Q: What does revTPSS give for B₃InN₄ [Cm] (under biaxial strain of +1% in the (001) plane, other dimensions fixed)?
A: The calculated E_g is 0.66 eV.

Task: estimate the PBEsol result for O₇Sr₂Ta₂ [Cmcm] (sheared by +2.25% between the [100] and [001] axes).
Answer: calculated E_g 2.92 eV
In experiments on unstrained O7Sr2Ta2 (Cmcm), the band gap is 4.6 eV.

Q: What does HSE12s give for BaO₃Sb [R3̄]?
A: The calculated E_g is 1.64 eV.
When BaO3Sb (breathing-distorted cubic perovskite, Fm-3m) is measured, the smallest direct gap is 2.54 eV (powder, 300 K, diffuse reflectance spectroscopy).

Q: What does HSE06 give for AlOPSeTe₂ [P1]?
A: The calculated E_g is 1.63 eV.

Task: estimate the HISS result for GaLa₄Mg₃ [R3̄m] (under an applied pressure of 3 GPa).
Answer: calculated E_g 0.00 eV

Q: What does r2SCAN+SOC give for MgSbS2I [C2/m]?
A: The calculated E_g is 1.37 eV.

Q: What does LDA give for As₂KNaZn₂ [P3̄m1] (using the KNaZn₂P₂ cell parameters)?
A: The calculated E_g is 0.52 eV.

Q: What does r2SCANh give for Al₂MgO₄ [Cmcm] (under uniaxial strain of +1% in the [001] direction, other dimensions fixed)?
A: The calculated E_g is 6.95 eV.

Task: estimate the r2SCAN-L result for InGa3Al3N7 [R3m].
Answer: calculated E_g 1.08 eV

Q: What does HISS give for Cu₂MgY [P6₃/mmc]?
A: The calculated E_g is 0.00 eV.

Task: estimate the HSE06@PBE result for Al₃AsP₂ [I4̄m2] ((110)-plane biaxial strain: -0.5%).
Answer: calculated E_g 2.13 eV

Task: estimate the HSE06 result for S₃Sn₂TaTe₃ [P3m1].
Answer: calculated E_g 0.00 eV